First-principles data

| Formula | Symmetry | System | Theory | Remark | Result | experimental value |
|---|---|---|---|---|---|---|
| BPC$_{2}$ | - | (110) film, about 11 Å thick ({112} on the underlying tetragonal axes), with In for the outermost B | GGA-PBEsol | - | electron affinity 4.5 eV | - |
| MnFeSe$_{2}$ | P$\bar{3}$m1, No. 164 | - | PET-OMat-S (machine-learned potential) | - | formation energy -0.2 eV per atom | - |
| Zn$_{3}$S$_{2}$Se | P3m1, No. 156 | - | HSE06@PBE | - | computed widest gap near the Fermi level 2.655 eV; computed gap between filled and empty levels 2.655 eV | - |
| TiMoC(11$\bar{2}$0) slab | P3m1, No. 156 | 6.0 Å film | GGA-PBE | - | density of states within about 0.2 eV of the Fermi level 0.864 states/eV per atom | - |
| Bi$_{5}$SbTe$_{9}$ | Cm, No. 8 | sheet, 2 layers | PBE0@PBE | - | electron affinity 4.1 eV | - |
| cadmium dichloride | R$\bar{3}$m, No. 166 | - | HSE06@PBE | - | computed band gap 4.7 eV | band gap = 6.4 eV (single crystal, near-normal-incidence reflectance) |
| lithium metatitanate | Immm, No. 71 | neutral Ti vacancy (VTi), 30-atom cell, from the pure elements | PET-OMat-S (machine-learned potential) | - | formation energy 14.1 eV | - |
| Ga$_{3}$P$_{2}$As(11$\bar{2}$0) slab | P3m1, No. 156 | 3.9 Å film | PET-OMat-S+D3(BJ) (machine-learned potential) | - | surface energy 0.8 J/m² | - |
| cubic cadmium monosulfide | F$\bar{4}$3m, No. 216 | - | MACE-MPA-0 (machine-learned potential) | - | volume 26 Å³ per atom | volume = 24.81 Å³/atom (diffraction) |
| NbWSi$_{4}$ | C2/m, No. 12 | - | MACE-MPA-0 (machine-learned potential) | - | volume 14 Å³ per atom | - |
| CoCu(11$\bar{2}$0) slab | P$\bar{6}$m2, No. 187 | 7.4 Å film | GGA-PBEsol | - | mean distance to the nearest neighbour 2.353 Å; distance between the film's outermost nuclei 6.114 Å; shortest distance between two atoms 2.278 Å | - |
| AgPd2AuSn2 | P-3m1 | (10-10) surface, 4.0 Å film | r2SCAN meta-GGA | doubtful: it includes the strain energy of another functional's geometry | surface energy 0.8 J/m² | - |
| Li$_{2}$TaNbO$_{6}$(11$\bar{2}$0) slab | R$\bar{3}$, No. 148 | 7.8 Å film | GGA-PBE | doubtful: the cell's symmetry or starting geometry may have kept it from a lower structure | electron affinity 4.2 eV | - |
| Sc3In2N5 | C2/m | Ti substituting for In, 1 in 6 | GGA-PBE | doubtful | net spin moment of the cell 0.316 μB; largest spin moment on one atom 0.128 μB | - |
| WNbO$_{4}$(010) slab | Cmmm, No. 65 | 10.6 Å film | optB88-vdW | - | work function 4.7 eV | - |
| RuNiAl3 | I4mm | - | PET-OMat-S (machine-learned potential) | - | volume 13 Å³ per atom | - |
| Zn5Se4Te | R3m | - | Stillinger-Weber (force field) | - | lowest optical phonon at the zone centre (negative if imaginary) 39.85 cm⁻¹ | - |
| Mg2SnS3 | Immm | neutral Sn vacancy, 30-atom cell, from the pure elements | GGA-PBE | doubtful: it includes the strain energy of another functional's geometry | formation energy 0.0 eV | - |
| trigonal tellurium(10$\bar{1}$1) slab | P3$_{1}$21, No. 152 | 9.5 Å film | PBEsol+SOC | doubtful: the gap is so narrow that the bands may be crossed or inverted | computed band gap 0.0 eV | bulk Te (hexagonal, P3121): band gap = 0.33 eV |
| SiAl$_{2}$(10$\bar{1}$0) slab | P$\bar{3}$m1, No. 164 | 17.2 Å film | LDA (VWN) | doubtful: it includes the strain energy of another functional's geometry | surface energy 1.0 J/m² | - |
| Bi$_{3}$SbTe$_{6}$ | Pm, No. 6 | sheet, 2 layers | rev-vdW-DF2 | - | electron affinity 4.7 eV | - |
| α-disodium disulfide(10$\bar{1}$0) slab | - | 17.7 Å film | HSE06@PBE | - | computed smallest direct gap 2.342 eV | - |
| GaB$_{2}$N$_{2}$As | Cm, No. 8 | - | PBE+D3(BJ) | - | computed smallest direct gap 0.974 eV | - |
| InAl$_{3}$N$_{4}$ | Cm, No. 8 | neutral N vacancy (VN) (site 1 of 4), 32-atom cell | GGA-PBEsol | doubtful: the moment doesn't fit the electron count, so bands are partly filled on this k-mesh | net spin moment of the cell 0.526 μB; largest spin moment on one atom 0.016 μB | - |